Simulation summary

Within DFT (LDA), the Cs2PtF6(10-10) surface (P-3m1) (10.7 Å film) is found to have an ionization potential (IP) of 5.6 eV.

Within PET-OMat-S (machine-learned potential), Ag2InGaTe4 (I-42m) is found to have a volume of 33 Å³ per atom.

Within DFT-PBEsol, an arsenic-on-lead substitution in galena (PbS) (1 in 16) is found to have a substitutional energy of 1.8 eV.

the BaSrTe2(110) surface (P4/mmm) (10.2 Å film) was studied in DFT-PBEsol, where its electron affinity (EA) equals 2.7 eV.

Within BEEF-vdW, MgScGa (P6_3/mmc) is found to have a density of electronic states g(E) within roughly 0.4 eV on either side of the Fermi level of 0.348 states/eV per atom.

Within MS0, Cd3HgMg2O6 (P1) is found to have an electron band mass of 0.19 m₀.

The (101) surface of ScHfAg4 (P4/mmm) (13.0 Å film) was studied in LDA (VWN), where its density of electronic states g(E) within roughly 0.2 eV on either side of the Fermi level equals 0.827 states/eV per atom.

RhPd5 (P4/mmm) was studied in PET-MAD-S 1.6 (machine-learned potential), where its ΔE_f equals 0.0 eV per atom.

Within DFT-r2SCAN, the Sr2CaO3(10-10) surface (P-3m1) (9.2 Å film) is found to have a surface energy σ of 1.7 J/m^2.

Mg4La2PtPd (Amm2) was studied in SevenNet-0 (machine-learned potential) (remark: without LO-TO splitting), where its highest-frequency Γ mode without LO–TO splitting equals 217 1/cm.

A sheet of VSn4Se10 (C2/m) (1 layer) was studied in WC, where its workfunction equals 5.6 eV.

Within DFT-PBEsol, Sc2TaNbO8 (P2) is found to have a ΔE_f of -3.2 eV per atom.

Ba3Sr (P-6m2) was studied in DFT-r2SCAN, where its cell length a equals 4.455 angstrom, its length of lattice vector c equals 14.80 angstrom, its volumetric mass density equals 3.262 g cm⁻³, its average nearest-neighbor distance equals 4.455 angstrom and its minimum nearest-neighbour distance equals 4.455 angstrom.

The (100) surface of NaMg2AlS4 (I-42m) (15.0 Å film) was studied in HISS, where its calculated E_g (direct) equals 3.615 eV.

Within GW (G₀W₀@r²SCAN), SrTa2O6 (Pnma) is found to have a calculated widest gap in the density of states around E_F of 4.998 eV and a calculated electronic gap between occupied and empty levels of 4.998 eV. Experimentally, it has a band gap of 4.4 eV (powder, diffuse-reflection absorption spectroscopy).

Within OFR2, an iridium-on-platinum substitution in PtPd3 (P-6m2) (1 in 9) (remark: doubtful: it includes the strain energy of another functional's geometry) is found to have a substitutional energy of 0.4 eV.

Within DFT-HSE06, the CrCo4(110) surface (I4/m) (3.9 Å film) (remark: doubtful) is found to have a workfunction of 3.8 eV.

Within DFT-r2SCAN, an iron-on-cadmium substitution in zinc blende CdS (1 in 16) is found to have a total spin moment per cell of 4 μ_B and a largest atomic spin magnetic moment of 3.447 μ_B.

Within DFT-r2SCAN, HfTiSi (Pnma) is found to have a cell length a of 6.846 angstrom, a b-axis length of 3.719 angstrom and a length of lattice vector c of 8.108 angstrom.

W5Cr (C2/m) was studied in DFT-r2SCAN, where its density of electronic states g(E) within roughly 0.2 eV on either side of the Fermi level equals 0.459 states/eV per atom.

the YCo2BGe(100) surface (I4mm) (3.7 Å film) was studied in HSE12, where its workfunction equals 3.9 eV.

A neutral copper vacancy (site 2 of 2) in Cu3AlS4 (I-42m) (40-atom cell) was studied in HISS, where its density of electronic states g(E) within roughly 0.4 eV on either side of the Fermi level equals 0.528 states/eV per atom.

A neutral tellurium vacancy (site 2 of 4) in Mg3Zn5Se4Te4 (Pm) (32-atom cell, from the pure elements) was studied in SG4 (remark: doubtful: it includes the strain energy of another functional's geometry), where its formation energy E_f equals 3.1 eV.

TaNb3Pt8 (Immm) was studied in DFT-PBEsol, where its transverse sound velocity v_t of the polycrystalline aggregate equals 1.998 km/s and its Debye temperature (elastic) equals 266.9 K.

Neutral gallium on the hafnium site (site 1 of 2) in Hf4GaSnN2 (P-6m2) (32-atom cell, from the pure elements) was studied in DFT-HSE06 (remark: doubtful: it includes the strain energy of another functional's geometry), where its formation energy E_f equals 3.4 eV.

Ti3RhCo8 (P2/m) was studied in r²SCAN+rVV10 (remark: doubtful), where its ΔE_f equals -0.3 eV per atom.

The (110) surface of Sc5Ru4Rh (P4/mmm) (4.5 Å film) was studied in HISS, where its calculated band gap equals 0.0 eV.

Within DFT-r2SCAN, LaPd4AlIn (I-4m2) is found to have a ΔE_f of -0.8 eV per atom.

An antimony-on-lead substitution (next to 3 Se and 3 Te) in Pb4SSe2Te (R3m) (1 in 16) was studied in optB86b-vdW (remark: doubtful: it includes the strain energy of another functional's geometry), where its substitutional energy equals 1.3 eV.

A palladium-on-nickel substitution in ZrNi2Si2 (I4/mmm) (1 in 10) was studied in DFT-r2SCAN, where its cell length a equals 3.769 angstrom, its length of lattice vector c equals 9.708 angstrom, its average distance from the dopant site to its 4 nearest neighbors equals 2.351 angstrom and its change in cell volume per atom equals 1.710 %.

Within vdW-DF, a neutral barium vacancy in Ba2CdSe2F2 (P-4m2) (28-atom cell) (remark: doubtful) is found to have a total spin moment per cell of 0.010 μ_B and a largest atomic spin magnetic moment of 0.002 μ_B.

Within DFT-r2SCAN, TaTi3Co12 (Immm) (remark: doubtful) is found to have a magnetization M of 0.9 μ_B/atom.